First-principles data

* Cr3Si (Pm-3n): r2SCAN spin moment per Cr atom 1.01 Bohr magnetons
* C16 Zr2Ni (I4/mcm): PBE+D3 magnetization M 0.00 Bohr magnetons per atom
* Ag5IO6 (R-3c, #167), single point on the r2SCAN geometry: PBE0 calculated minimum direct band gap 1.88 eV [experimental value: band gap 1.4 eV (optical)]
* orthorhombic GdMnO3: r2SCAN+D3 lattice constant a 5.803 Å, unit-cell parameter b 7.441 Å, c lattice constant 5.313 Å [experimental value: a = 5.866, b = 7.431, c = 5.318 Å (diffraction, on the paper's own axes)]
* vacancy-ordered double perovskite Cs2SnBr6 (Fm-3m): BLYP lattice constant a 11.662 Å [experimental value: a = 10.77 Å (K2PtCl6 type)]
* GdFeO3 perovskite: HSE06 static dielectric constant ε0 27.4
* MnPd (Pm-3m, #221): PBEsol ΔHf -0.20 eV per atom
* Ba4B11O20F (Cmc21): PBE0 calculated E_gap 7.42 eV
* U3Si (I4/mcm, #140): PET-OMATPES (a learned potential that was trained on r2SCAN), at its own relaxed structure and not DFT's volume 19.0 Å^3/atom [experimental value: volume 19.77 Å³/atom (diffraction)]
* beta-Nb3Br8: r2SCAN cohesive energy (Ec) 3.85 eV per atom
* Rb2Zn3(SeO3)4 (P21/c): optB86b-vdW volume 17.3 Å^3/atom [experimental value: volume 17.32 Å³/atom (293 K, diffraction)]
* YAG (Y3Al5O12) (Ia-3d): SCAN lattice constant a 11.990 Å [experimental value: a = 12 Å (cubic)]
* corundum-type Mg4Nb2O9: revPBE+D3 volume 10.8 Å^3/atom [experimental value: volume 10.79 Å³/atom (diffraction)]
* K2Zn(CN)4 (Fd-3m, #227): rev-vdW-DF2 lattice constant a 12.498 Å [experimental value: a = 12.54 Å (spinel)]
* zinc-blende CdTe: PBE0 ωTO(Γ) 136 cm⁻¹ [experimental value: zone-centre TO phonon 4.3 THz]
* α-Fe2O3 (R-3c, #167): r2SCAN0 (remark: in its own antiferromagnetic order) magnetization M 0.00 Bohr magnetons per atom [experimental value: saturation moment per atom 0.002 μB (α (hematite), in a saturating field, along perpendicular to [111], weak ferromagnetic moment of canted antiferromagnet)]
* CoGa3 (P42/mnm): HSEsol ΔHf -0.18 eV per atom [experimental value: formation enthalpy -117.6 kJ/mol (powder, 298 K, direct synthesis calorimetry)]
* TlTiO(PO4) (Pna2_1, #33): HSE06, corrected for spin-orbit coupling ΔHf -2.44 eV per atom
* RbY(TeO3)2 (Pnma), on the r2SCAN structure: LC-ωPBE calculated E_gap 9.40 eV
* monoclinic PbCrO4: PBEsol volume 14.5 Å^3/atom [experimental value: volume 14.62 Å³/atom (diffraction)]
* α-GdC2: B3LYP ΔHf -0.29 eV per atom [experimental value: formation enthalpy -25 kcal/mol (298 K)]
* Ca3Ga3TaSi2O14 (P321, #150): r2SCAN shear modulus of a randomly oriented polycrystal 40.7 GPa, isotropic Young's modulus 109 GPa, Poisson's ratio of a randomly oriented polycrystal 0.339, C11 161 GPa, C12 78.8 GPa, C44 32.6 GPa [experimental value: C11 159.8 GPa (4.2 K, ultrasonic pulse-echo), C12 74.6 GPa (296 K, at constant electric field), C44 41.7 GPa (296 K, at constant electric field)]
* Ba6BiB3S12 (P2_1/c, #14): PBE+D3 volume 24.9 Å^3/atom [experimental value: volume 25.68 Å³/atom (293 K, diffraction)]
* Na2MnGe2Se6 (I4/mcm, #140): r2SCANh (remark: in its own antiferromagnetic order) magnetization M 0.00 Bohr magnetons per atom